Calculated properties

LaNiO3 in R-3c | DFT (LDA) | electronic density of states near the Fermi level (within about 0.2 eV): 0.387 states/eV per atom
NaLaZr2O6 in Imm2 | SevenNet-0 (machine-learned potential) | formation energy from the elements: -3.2 eV per atom
Ge2CO6 in C222 | MACE-MPA-0 (machine-learned potential) | volume per atom: 13 Å^3/atom
Au1 Bi1 Pd3 Sn1 in P3m1 | DFT (PBE) (remark: doubtful) | unit cell dimension c: 6.034 Å
Fe4 Ge1 Mg1 O8 in F-43m, spins ferromagnetic | DFT (PBEsol) | electronic density of states near the Fermi level (within about 0.4 eV): 0.451 states/eV per atom | spin polarisation in the vicinity of the Fermi level: -68.94 % | highest spin moment of any atom: 3.574 Bohr magnetons
C5 Ta3 W2 in R-3m, -1.5% biaxial strain in the (0001) plane | PET-MAD-S 1.6 (machine-learned potential) | volume per atom: 11 Å^3/atom
alpha-CsSO2F, -3% biaxial strain in the (001) plane | WC | electron band mass: 3.30 m_0
Fe2 S1 Se1 in P2_1/m | DFT (LDA) | magnetic moment: 0.0 μB per atom
H6 Na1 Tl1 Zn2 in P4/mmm, at 5 GPa | DFT (PBEsol) | volume per atom: 10 Å^3/atom
CrVO4-III | DFT (LDA) (remark: doubtful: it includes the strain energy of another functional's geometry) | formation energy from the elements: -2.4 eV per atom
wurtzite GaSb in P6_3mc | hybrid DFT (HSE06) | calculated bandgap: 0.8 eV; vs experimental value: GaSb (P63mc): band gap = 0.84 eV (nanostructure, monochromated valence EELS onset)
H5 Ti4 in P-42m, +3% biaxial strain in the (001) plane, other dimensions held | DFT (PBE) | electronic density of states near the Fermi level (within about 0.2 eV): 0.622 states/eV per atom | elastic strain energy: 12.98 meV per atom | average in-plane stress (tensile positive): 7.170 GPa